First-principles data

compound  space group  case  measured  theory  remark  result
Zn2ScPd3  P4/mmm  -  -  DFT-HSE06  -  theoretical E<sub>g</sub> 0.00 eV
half-Heusler ScRhTe  -  +2.25% biaxial strain in the (001) plane  -  PET-MAD-S 1.6+D3(BJ) (machine-learned potential)  -  E<sub>strained</sub> − E<sub>unstrained</sub> 11.44 meV atom⁻¹; mean in-plane normal stress in the tension-positive convention 3.933 GPa
TaCu<sub>2</sub>Ga<sub>3</sub>  P4/mmm  -  -  vdW-DF2  -  theoretical E<sub>g</sub> 0.00 eV
Ba<sub>2</sub>ScAuO<sub>6</sub>  Fm-3m  -  -  RPA@r²SCAN  -  E<sub>form</sub> -2.28 eV per atom
In3Al2P4As  Imm2  -  -  DFT-PBEsol  doubtful  mean high-frequency relative permittivity 10.26; directionally averaged lattice thermal conductivity κ<sub>L</sub> at room temperature 21.02 W/mK; direction-averaged lattice contribution to the thermal conductivity at room temperature with every element isotopically pure 21.07 W/mK; mean long-wavelength refractive index 3.204
SrInGeH  P3m1  -  -  DFT-PBEsol  -  lowest zone-centre optic mode frequency (negative when imaginary) 103.2 cm^-1
ZnCd<sub>4</sub>S<sub>2</sub>Se<sub>3</sub>  Imm2  -  -  DFT-HSE06  -  theoretical E<sub>g</sub> 1.76 eV
MoSeTe  P6<sub>3</sub>mc  -  -  r²SCAN+rVV10  -  volume 22.7 Å³/atom
CoNi<sub>2</sub>Cu<sub>3</sub>Sn<sub>6</sub>  R-3  -  -  MACE-MPA-0 (machine-learned potential)  -  VRH shear modulus G 36.22 GPa; VRH Young's modulus 95.60 GPa; Γ-point frequency of the computational cell's topmost phonon branch 215.3 cm^-1; NiCuSn<sub>2</sub>–CoCuSn<sub>2</sub> mixing energy (P-3m1 endmembers as reference) -3.503 meV atom⁻¹; Poisson's ratio (Hill) 0.320; longitudinal sound velocity v<sub>l</sub> (polycrystalline) 4.087 km/s
SiF<sub>4</sub>  I-43m  at 8 GPa  SiF4 (I-43m) at ambient pressure: volume 15.83 Å³/atom (diffraction)  rVV10  -  volume 11.6 Å³/atom
CdZnSeTe  R3m  +1.6% biaxial strain in the (10-10) plane  -  SCAN+rVV10  -  E<sub>strained</sub> − E<sub>unstrained</sub> 3.825 meV atom⁻¹; mean in-plane normal stress in the tension-positive convention 1.400 GPa
RhPdAs  F-43m  -  -  vdW-DF3-opt1  -  volume 16.1 Å³/atom
AlP  P4<sub>2</sub>/mnm  -  AlP (zincblende, F-43m): band gap 2.45 eV (298 K, indirect)  WC  -  theoretical E<sub>g</sub> 1.68 eV
K<sub>2</sub>Li<sub>2</sub>PtO<sub>4</sub>  C2/m  -  -  DFT-PBEsol  -  bulk modulus B 78 GPa
Cs<sub>2</sub>AgBiBr<sub>6</sub> double perovskite  -  at 4 GPa  -  DFT (LDA)  -  harmonic mean of the directional hole effective masses 0.292 mₑ
Be<sub>2</sub>CdZnTe<sub>4</sub>  P3m1  -  -  DFT-PBEsol  -  lowest zone-centre optic mode frequency (negative when imaginary) 28.18 cm^-1; mean high-frequency relative permittivity 8.129; mean long-wavelength refractive index 2.851
TiO<sub>2</sub>(B)  C2/m  +1% uniaxial strain along [010], other dimensions held  unstrained TiO2 (anatase, I41/amd): smallest direct gap 3.5 eV  DFT (LDA)  -  theoretical direct gap E<sub>g</sub>,dir 2.857 eV
TaMo<sub>5</sub>Ir<sub>2</sub>  P-4m2  -  -  MACE-MPA-0 (machine-learned potential)  -  elastic stiffness constant C<sub>44</sub> 61.56 GPa; Poisson's ratio (Hill) 0.358; longitudinal sound velocity v<sub>l</sub> (polycrystalline) 5.114 km/s; polycrystalline transverse sound velocity 2.405 km/s; Debye characteristic temperature from elastic data 322.6 K
SiP  R-3m  -1% biaxial strain in the (0001) plane  unstrained SiP (Cmc21): density 2.4 g/cm³ (powder)  r²SCAN+D3(BJ)  -  cell parameter a 3.481 Å; c 22.72 Å; density ρ 2.467 g/cc; avg. NN distance r<sub>NN</sub> 2.244 Å; shortest P–neighbor distance in the first coordination shell 2.244 Å; distance from P to its farthest first-shell neighbor 2.244 Å
WPt2  I4/mmm  -  -  mTASK  -  DOS near E<sub>F</sub> (about ±0.2 eV) 0.439 states/eV per atom; average band velocity magnitude at E<sub>F</sub> 2.873 10⁵ m/s
Ni3Sn  P63/mmc  -0.8% biaxial strain in the (0001) plane  -  DFT-PBEsol  without LO-TO splitting  maximum zone-center phonon frequency (no LO-TO splitting) 275 cm^-1
Cu<sub>2</sub>HgSnSe<sub>2</sub>Te<sub>2</sub>  Fmm2  -  -  r²SCAN+rVV10  -  E<sub>form</sub> -0.22 eV per atom
Ca2Au2PSb  P3m1  -  -  HSEsol+SOC  -  volume 22.5 Å³/atom
Hf6Al3C2N  C2/m  -  -  HISS  -  volume 16.2 Å³/atom
Zr<sub>4</sub>CN  Cmmm  -2% biaxial strain in the (010) plane  -  TM  -  theoretical E<sub>g</sub> 0.00 eV
fergusonite LaNbO<sub>4</sub>  -  +2% biaxial strain in the (010) plane  -  DFT-PBEsol  -  E<sub>strained</sub> − E<sub>unstrained</sub> 8.613 meV atom⁻¹; mean in-plane normal stress in the tension-positive convention 4.918 GPa
Ba<sub>2</sub>BiNbO<sub>6</sub>  C2/m  -  -  DFT-r2SCAN  -  m<sub>e</sub>* 0.53 mₑ
Ca<sub>4</sub>Ag  I4/m  -  -  DFT-r2SCAN  without LO-TO splitting  maximum zone-center phonon frequency (no LO-TO splitting) 168 cm^-1
Sr2Ca4GeO8  I4/mmm  -  -  vdW-DF  -  harmonic mean of the directional hole effective masses 1.125 mₑ
SnSi<sub>5</sub>  P3m1  on the lattice of GeSi5  -  DFT (LDA)  -  DOS near E<sub>F</sub> (about ±0.2 eV) 0.120 states/eV per atom
Ag2CdGeO4  I-4  -  -  BLYP  -  DOS near E<sub>F</sub> (about ±0.2 eV) 0.256 states/eV per atom
In3GaSbAs3  R3m  -  -  MACE-MPA-0 (machine-learned potential)  -  VRH shear modulus G 21.30 GPa; VRH Young's modulus 55.92 GPa; elastic stiffness constant C<sub>11</sub> 84.88 GPa; elastic stiffness constant C<sub>12</sub> 35.26 GPa; elastic stiffness constant C<sub>13</sub> 29.19 GPa; elastic stiffness constant C<sub>33</sub> 90.96 GPa